Formula, Space group, Method, V/N [Å³ per atom], expt.
MgLi2SiTe4, I-42m, r²SCAN+SOC, 30, -
PNO2H6, "C2/m, monoclinic", rVV10, 9, "PNO2H6 (Cmme): volume 8.55 Å³/atom (173 K, diffraction)"
Rb2TaCl3F, "Immm, orthorhombic", HSE06 hybrid DFT, 25, -
PbTaNbO6, "Cm, monoclinic", DFT-LDA, 14, -